DFT results

1. tetragonal copper cobalt tin sulfide (I-42m): PBE+D3 (remark: D3 may have made this false; without LO-TO splitting) ω<sub>max</sub>(Γ) 338 cm-1
2. GdIr2 (Fd-3m): RPBE length of lattice vector a 7.653 Å [experiment: a = 7.55 Å (C15 Cu2Mg type)]
3. AgCd2GaS4 (Pmn21), on the r2SCAN structure: HSE06 with spin-orbit coupling theoretical minimum vertical gap between the valence and conduction bands 2.22 eV [experiment: band gap = 2.28 eV (single crystal, 297 K, optical absorption edge)]
4. orthorhombic EuLiPSe<sub>4</sub> (Ama2): r²SCAN+D3 Eu spin magnetic moment m<sub>s</sub> 6.83 μB
5. tetragonal diiron arsenide (P4/nmm): PBE volume 12.8 Å3/atom [experiment: volume = 13.10 Å³/atom (diffraction)]
6. tetragonal calcium tungstate (I4<sub>1</sub>/a): MS2 longitudinal sound velocity 4.58 km s⁻¹, speed of sound (shear) 2.39 km s⁻¹, Debye temperature 336 K [experiment: longitudinal speed of sound = 4.616 km/s (tetragonal, 293 K, Hill average of single-crystal elastic constants), transverse speed of sound = 2.465 km/s (tetragonal, 295 K, Hill average of single-crystal elastic constants), Debye temperature = 349.1 K (tetragonal, 293 K, from elastic constants, Hill average of measured adiabatic single-crystal elastic constants)]
7. D023 zirconium trialuminide (I4/mmm): PBE0 E<sub>form</sub> -0.58 eV/atom [experiment: formation enthalpy = -206.4 kJ/mol (D023 tetragonal (tI16), 298 K, solution calorimetry in liquid Al)]
8. wurtzite GaN (P63mc): r2SCAN low-frequency dielectric constant 9.8 [experiment: static permittivity = 8.9 (300 K)]
9. crednerite MnCuO<sub>2</sub>: optB86b-vdW aggregate shear modulus 40.6 GPa, polycrystalline elastic modulus E 109 GPa, isotropic transverse contraction ratio 0.345, C<sub>11</sub> 114 GPa, C<sub>12</sub> 54.3 GPa, C<sub>13</sub> 85.6 GPa
10. α-sodium iridate: PBE+D3 E<sub>form</sub> -1.26 eV/atom
11. monoclinic GdNO<sub>5</sub>H<sub>2</sub> (P2<sub>1</sub>): vdW-DF3-opt2 Gd spin magnetic moment m<sub>s</sub> 6.84 μB
12. Ca3Al2Si3O12 (Ia-3d): HSE06 C<sub>33</sub> 318 GPa, C<sub>44</sub> 103 GPa, C<sub>66</sub> 103 GPa [experiment: C44 = 104.6 GPa (grossular, garnet, single crystal, 298 K, 99 mol% grossular)]